Calculated properties

Crystal; Symmetry; experiment; Method; Computed VBM–CBM gap [eV]
orthorhombic RbBa2Nb3O10; Cmcm, No. 63; -; evGW0; 3.2
rhombohedral KCaF3; R3c, No. 161; KCaF3 (Pnma): band gap 10.86 eV; DD-r²SCANH; 12.7
trigonal Nb3TeI7; P3m1, No. 156; -; HSE06+D3; 1.1
triclinic Mg(PO2F2)2·2H2O; P-1, No. 2; -; r²SCAN+rVV10; 6.3
monoclinic TlS; C2, No. 5; band gap 0.9 eV (thermal gap from electrical transport); HSE; 1.7
calcite-type GaBO3; -; -; HSE; 6.3
triclinic RbMn2AlO6; P1, No. 1; -; HSE; 4.2
CrNb3S6; P6322; -; GGA-PBE; 0.0
hexagonal LaHI2; P63/mmc, No. 194; -; DD-r²SCANH with spin-orbit coupling; 4.6
rhombohedral PbTiF6; R-3m, No. 166; -; r²SCAN; 4.8
Cr2SbAsO6; Pmc21; -; r²SCAN; 1.5
serrabrancaite (MnPO4·H2O); -; -; r²SCAN+U+rVV10; 2.1
YRu2Ge2; I4/mmm; -; GGA-PBE; 0.0
trigonal MnZrBr6; P-31c, No. 163; -; r²SCAN+U+rVV10; 2.6
orthorhombic KFeBr3; Pnma, No. 62; -; r²SCAN+rVV10; 1.2
monoclinic CsLiF2; C2/c, No. 15; -; HSE; 8.6
orthorhombic BaLa2S4; Pnma, No. 62; -; HSE; 2.8
B2 YAu; Pm-3m, No. 221; -; GGA-PBE; 0.0
tetragonal PtGaAl; P4/mbm, No. 127; -; r²SCAN; 0.0
orthorhombic LaSeS; Immm, No. 71; -; HSE; 2.0
tetragonal Al2TeS2; I41md, No. 109; -; HSE06 with spin-orbit coupling; 3.5
Rb2AgInCl6 double perovskite; -; -; HSE; 2.3
rhombohedral CuCoSc2O6; R3, No. 146; -; r²SCAN+rVV10; 0.7
monoclinic Mn3CrO8; P2/m, No. 10; -; r²SCAN+U; 0.4